Computed values

Within r2SCAN+rVV10, K3Sn3Sb2As in Cmc21, No. 36 is found to have a volume of 34.2 A^3/atom.
Hg2Ta2O7 in C2/c, No. 15 was studied in r2SCAN meta-GGA, where its volume equals 13.1 A^3/atom.
Within HSE06+D3, La2CBr2 in R-3m is found to have a volume of 26.9 A^3/atom.
K3P4F3 in P2/m, No. 10 was studied in r2SCAN meta-GGA, where its volume equals 18.2 A^3/atom.
Within r2SCAN meta-GGA, KTmPb2 in P4/mmm, No. 123 (spin polarization neglected) is found to have a volume of 30.8 A^3/atom.
KSnGeH in P3m1 was studied in HSE06 hybrid DFT, where its volume equals 25.6 A^3/atom.
Within r2SCAN meta-GGA, BiAl(BO3)2 in C2, No. 5 is found to have a volume of 13.5 A^3/atom.
K2In2Al3F13 in P2/m, No. 10 was studied in r2SCAN+rVV10, where its volume equals 15.0 A^3/atom.
Within r2SCAN meta-GGA, K2TlClF4 in P4/mmm, No. 123 is found to have a volume of 17.8 A^3/atom.
Within DFT (PBEsol), perovskite SrPdH3 is found to have a volume of 10.9 A^3/atom.
Within r2SCAN+rVV10, SrTiCl6 in P-1 is found to have a volume of 26.8 A^3/atom.
Within r2SCAN+rVV10, BaTh2Se6 in Immm, No. 71 is found to have a volume of 28.6 A^3/atom.
Within r2SCAN+rVV10, LuNbN2 in P63/mmc, No. 194 is found to have a volume of 11.6 A^3/atom.
Hf3Zr3N in R3, No. 146 was studied in r2SCAN meta-GGA, where its volume equals 20.1 A^3/atom.
cubic perovskite CsHgF3 in Pm-3m, No. 221 was studied in r2SCAN meta-GGA, where its volume equals 19.3 A^3/atom. Experiment gives CsHgF3 (Pm-3m) a volume of 19.09 Å³/atom (diffraction).
Within r2SCAN+rVV10, Zn2P2O7 in C2/c is found to have a volume of 10.8 A^3/atom. Measurements on it find a volume of 10.96 Å³/atom (diffraction).
Within DFT (PBEsol), Sr2ThS3 in C2/m, No. 12 is found to have a volume of 24.6 A^3/atom.
Within r2SCAN meta-GGA, Au5Cd in P-62m, No. 189 is found to have a volume of 17.9 A^3/atom.
NaHoTiO4 in P-421m was studied in r2SCAN meta-GGA, where its volume equals 12.4 A^3/atom.
Within DFT (PBEsol), Na2LiF3 in C2/c is found to have a volume of 11.1 A^3/atom.
Ba2SrOI4 in P-1 was studied in r2SCAN meta-GGA, where its volume equals 38.9 A^3/atom.
Re3Tc in P63/mmc, No. 194 was studied in r2SCAN meta-GGA, where its volume equals 14.6 A^3/atom.
TiFeSi in P-62m, No. 189 was studied in r2SCAN meta-GGA, where its volume equals 13.2 A^3/atom. In the lab, TiFeSi (Ima2) shows a volume of 13.23 Å³/atom (diffraction).
Within DFT (PBEsol), ordered LiSn0.5Ge0.5S2 in Cm, No. 8 is found to have a volume of 20.4 A^3/atom.
gallium(II) sulfide in Pnnm, No. 58 was studied in HSE06 hybrid DFT, where its volume equals 23.2 A^3/atom. Experimentally, GaS (P63/mmc) has a volume of 21.57 Å³/atom (diffraction).
Within r2SCAN+rVV10, Na2LiAuTe2 in P-6m2, No. 187 is found to have a volume of 25.3 A^3/atom.
Within r2SCAN+rVV10, B2 CuBe is found to have a volume of 9.5 A^3/atom. In the lab, CuBe (Pm-3m) shows a volume of 9.82 Å³/atom (diffraction).
Hg2WO2(TeO3)2 in C2/c, No. 15 was studied in HSE06 hybrid DFT, where its volume equals 20.8 A^3/atom.
Y5InGe2 in Cmcm, No. 63 was studied in r2SCAN meta-GGA, where its volume equals 26.6 A^3/atom.
tellurium in I4/mmm, No. 139 was studied in r2SCAN+rVV10, where its volume equals 31.2 A^3/atom. As measured, Te (P3121) has a volume of 33.99 Å³/atom (diffraction).
GaAlO3 in R-3c was studied in HSE06 hybrid DFT, where its volume equals 9.7 A^3/atom.
Within r2SCAN meta-GGA, ZrNb2ON4 in Cmcm, No. 63 is found to have a volume of 13.5 A^3/atom.